Calculations on Ti3ZrN2S2 in P3m1 with DFT-HSE06 yield a calculated energy band gap of 0.00 eV. Calculations on BiTeF in P3m1 (ε_[11-20] = +1.6%, uniaxial) with SevenNet-0+D3(BJ) (machine-learned potential) (remark: doubtful: it relaxed to a cell whose proportions differ from the given one's by over 8%) yield a lowest zone-center optical phonon frequency (negative if imaginary) of 79.77 cm⁻¹. Calculations on NaRuF6 in R-3 (-1% biaxial strain in the (0001) plane) with DFT-r2SCAN yield a lowest zone-center optical phonon frequency (negative if imaginary) of 85.26 cm⁻¹. With DFT-HSE06, we obtain for InGaPAs in P3m1 a mean atomic volume of 24.2 Å³ per atom. With DFT-r2SCAN, we obtain for tau-MnAl in P4/mmm (-2.4% biaxial strain in the (110) plane) a calculated energy band gap of 0.00 eV. Calculations on GeHfO3 in R3m with DFT-PBEsol yield a directionally averaged hole effective mass (harmonic mean) of 1.387 m₀, an isotropic shear modulus μ (Hill approximation) of 46.24 GPa, an E_VRH of 123.5 GPa, a highest zone-center phonon frequency of the computed cell of 808.3 cm⁻¹, a ν (Hill average) of 0.335 and a longitudinal wave speed cL in a polycrystal of 5.119 km/s. With DFT-r2SCAN, we obtain for TlTeS in P1 (biaxial ε∥ = +2.25%, (001) plane) a strain perpendicular to the (001) plane of -2.280 %. In the lab, unstrained Cs3Bi2Br9 (layered vacancy-ordered perovskite, P-3m1) shows an optical gap of 2.46 eV (powder, UV-vis reflectance). With GW (G0W0@r2SCAN), we obtain for cesium bismuth bromide perovskite (biaxial ε∥ = -1.5%, (0001) plane) (remark: doubtful: the step to a band edge, which was taken from another method's bands, may not hold here) a calculated energy band gap of 4.21 eV. With PET-OMAD-S (machine-learned potential), we obtain for CuAg2SiTe4 in I-42m (ε_[001] = +3%, uniaxial) an E_strained − E_unstrained of 2.602 meV/atom and an axial stress under uniaxial loading (tensile positive) of 1.029 GPa. With PBEsol0, we obtain for K2RbLiOI2 in I4mm a calculated energy band gap of 3.68 eV. With DFT-r2SCAN, we obtain for AgCs3O2 in Ibam a calculated density of 5.087 g cm⁻³, a mean nearest-neighbour (NN) spacing of 2.488 Å, a unit-cell parameter a of 6.803 Å, a b-axis length of 13.33 Å, a unit-cell parameter c of 7.754 Å and an average nearest-neighbor distance at the 4-coordinate Cs site of 3.131 Å. With DFT-r2SCAN, we obtain for AlCr2B in P63/mmc (ε_[11-20] = -1.6%, uniaxial) (remark: without LO-TO splitting) a highest Γ-point phonon frequency of 729 cm⁻¹. Calculations on Li5Cu in P4/mmm with WC yield a calculated energy band gap of 0.00 eV. Calculations on Sc2C in R-3m with PET-MAD-S 1.6 (machine-learned potential) yield a mean atomic volume of 17.6 Å³ per atom. Calculations on LaAsO3 in R3m with DFT-r2SCAN yield a lowest zone-center optical phonon frequency (negative if imaginary) of 119.4 cm⁻¹, a direction-averaged optical dielectric constant of 3.243, a long-wavelength index of refraction (isotropic average) of 1.801 and a ne − no of -0.079. Calculations on MoNbCN in R3m (under 2.5 GPa) with optB86b-vdW yield a D(E) averaged from about 0.2 eV below to about 0.2 eV above EF of 0.423 states/eV per atom and an average Fermi velocity of 4.862 10⁵ m/s. Calculations on ZrSi2CGe2 in Imm2 (biaxial ε∥ = -1.5%, (100) plane) with DFT-r2SCAN yield a D(E) averaged from about 0.2 eV below to about 0.2 eV above EF of 0.288 states/eV per atom and an avg. in-plane stress (+ = tension) of -2.010 GPa. Calculations on inverse perovskite SnCa3O (biaxial ε∥ = +1.5%, (111) plane) with DFT-PBEsol yield a calculated energy band gap of 0.00 eV. Calculations on ZnCaLi2Rb2Se4 in C222 with DFT-PBEsol yield an E_f of -1.23 eV per atom. Calculations on Ba2Ag in P-3m1 with DFT-r2SCAN yield a lowest zone-center optical phonon frequency (negative if imaginary) of 52.34 cm⁻¹, an ab-plane electron-phonon resistivity at 300 K of 56.60 μΩ-cm, a c-axis electron-phonon resistivity at 300 K of 47.13 μΩ-cm, an electron-phonon coupling parameter of 0.405 and a mean free path le of conduction electrons at 300 K of 5.084 nm. Calculations on Cd4ZnS2Te3 in R3m with DFT-PBEsol (remark: doubtful: the gap is so narrow that the bands may be crossed or inverted) yield a calculated energy band gap of 0.05 eV. With DFT-PBEsol, we obtain for MgAl2SeS2Te in P1 a Debye temperature ΘD from the average sound velocity of 269.5 K. Calculations on L12 Pd3Ti with DFT-r2SCAN yield a D(E) averaged from about 0.2 eV below to about 0.2 eV above EF of 0.509 states/eV per atom, an average Fermi velocity of 2.244 10⁵ m/s, a direction-averaged ωp of 2.684 eV and a directionally averaged resistivity–mean free path product of 30.84 10⁻¹⁶ Ω m². With rVV10, we obtain for 3R-tantalum diselenide in R3m (under 4 GPa) a D(E) averaged from about 0.2 eV below to about 0.2 eV above EF of 0.816 states/eV per atom and an average Fermi velocity of 2.730 10⁵ m/s. With DFT-r2SCAN, we obtain for Rh3Nb2Ta in P4/mmm a D(E) averaged from about 0.2 eV below to about 0.2 eV above EF of 0.773 states/eV per atom. With MGGAC, we obtain for ZrSn4S4Se6 in P3m1 a calculated energy band gap of 1.36 eV. With HSE12s, we obtain for LuNi4Ga in F-43m a ν (Hill average) of 0.390, a longitudinal wave speed cL in a polycrystal of 4.453 km/s, a speed of sound (shear waves, polycrystal) of 1.891 km/s and a Debye temperature ΘD from the average sound velocity of 269.8 K. Calculations on Mn3CrHf2 in R-3m (ε_[1-100] = +0.75%, uniaxial) with MACE-MPA-0 (machine-learned potential) yield a lowest zone-center optical phonon frequency (negative if imaginary) of 128.5 cm⁻¹. With r2SCAN+D3(BJ), we obtain for Sc3AsS2Se4 in Cm (uniaxial strain ∥ [010]: +2.25%, transverse dimensions constant) an E_strained − E_unstrained of 4.008 meV/atom and an axial stress under uniaxial loading (tensile positive) of 2.461 GPa. With r2SCAN+D3(BJ), we obtain for SnTaZrS6 in P3m1 (using the ZrTaSnSe6 cell parameters) (remark: without LO-TO splitting) a highest Γ-point phonon frequency of 348 cm⁻¹. Calculations on ordered Sr2Ge0.5Sn0.5 in R-3m with DFT (LDA) yield a B0 of 31 GPa. With DFT-r2SCAN, we obtain for Ca2WSeO8 in I-4 a B0 of 89 GPa.